DFT results

| Crystal | Symmetry | Case | Functional | Result | experiment |
|---|---|---|---|---|---|
| rhombohedral BiAg2PO6 | R3 | -2.4% uniaxial strain along [0001] | LDA | lattice constant a 5.303 Å; lattice constant c 14.74 Å; density 7.657 g/cm³; mean distance to the nearest neighbour 1.863 Å; shortest distance from Ag to its first shell of neighbours 2.181 Å; longest distance from Ag to its first shell of neighbours 2.391 Å | - |
| orthorhombic Ga3Cd5 | Pmmm | +1% biaxial strain in the (010) plane | GGA-PBEsol | lattice constant a 3.010 Å; lattice constant b 4.121 Å; lattice constant c 13.12 Å; density 7.869 g/cm³; mean distance to the nearest neighbour 3.003 Å; shortest distance from Ga to its first shell of neighbours 2.995 Å | - |
| tetragonal HZO | P4/mmm | - | GGA-PBE | lattice constant a 3.603 Å; lattice constant c 5.096 Å; density 8.378 g/cm³; mean distance to the nearest neighbour 2.202 Å; shortest distance from Zr to its first shell of neighbours 2.212 Å; longest distance from Zr to its first shell of neighbours 2.212 Å | - |
| triclinic sodium manganese dioxide | P-1 | -3% biaxial strain in the (001) plane | GGA-PBEsol | lattice constant a 2.746 Å; lattice constant b 3.082 Å; lattice constant c 5.593 Å; density 4.463 g/cm³; mean distance to the nearest neighbour 1.997 Å; shortest distance from Na to its first shell of neighbours 2.315 Å | unstrained NaMnO2 (β, Pmmn): density 4.2 g/cm³ |
| orthorhombic Ti2Mn3Si3 | Ima2 | - | GGA-PBE | lattice constant a 4.836 Å; lattice constant b 9.156 Å; lattice constant c 9.442 Å | - |
| trigonal Zn3SeTe2 | P3m1 | - | GGA-PBE | lattice constant a 4.273 Å; lattice constant c 10.45 Å; density 5.331 g/cm³; mean distance to the nearest neighbour 2.578 Å | - |
| GaSb | I-4m2 | -0.75% uniaxial strain along [110] | GGA-PBEsol | lattice constant a 5.440 Å; lattice constant c 3.073 Å; density 6.992 g/cm³; mean distance to the nearest neighbour 2.827 Å; shortest distance from Sb to its first shell of neighbours 2.827 Å; longest distance from Sb to its first shell of neighbours 3.073 Å | unstrained GaSb (zincblende, F-43m): density 5.61 g/cm³ (298 K) |
| orthorhombic V2Nb5C3N4 | Imm2 | +1.2% biaxial strain in the (001) plane | GGA-PBEsol | lattice constant a 3.107 Å; lattice constant b 4.380 Å; lattice constant c 21.26 Å; density 7.561 g/cm³; mean distance to the nearest neighbour 2.136 Å; shortest distance from C to its first shell of neighbours 2.124 Å | - |
| tetragonal Fe4MnB2Ge | I4/mcm | - | GGA-PBE | lattice constant a 5.563 Å; lattice constant c 10.56 Å | - |
| orthorhombic PbSrAsI | Pmm2 | at 0.5 GPa | GGA-PBEsol | lattice constant a 4.288 Å; lattice constant b 5.056 Å; lattice constant c 8.029 Å; density 4.737 g/cm³; mean distance to the nearest neighbour 2.916 Å; shortest distance from I to its first shell of neighbours 3.162 Å | - |
| Bi3SbTe6 | - | sheet | r²SCAN | lattice constant a 4.374 Å; lattice constant b 7.588 Å; mean distance to the nearest neighbour 3.062 Å; height between the outermost atoms 7.522 Å; shortest distance from Bi to its first shell of neighbours 3.035 Å; longest distance from Bi to its first shell of neighbours 3.301 Å | - |
| tetragonal lead bismuth niobate | - | at 16 GPa | PBE+D3(BJ) | lattice constant a 3.868 Å; lattice constant c 22.77 Å; density 9.310 g/cm³; mean distance to the nearest neighbour 2.069 Å; shortest distance from Pb to its first shell of neighbours 2.716 Å; longest distance from Pb to its first shell of neighbours 2.735 Å | PbBi2Nb2O9 (I4/mmm) at ambient pressure: a = 3.887, c = 25.53 Å (diffraction) |